## orthorhombic O6Ta2Yb (space group Pnma, no. 62)
HSE06 results
computed Eg (direct): 0.93 eV

## hexagonal Li2O2 (space group P6_3/mmc, no. 194)
HSE06 results
computed Eg (direct): 4.28 eV
expt.: optical gap 3.0 eV (powder, 295 K, UV/Vis diffuse reflectance)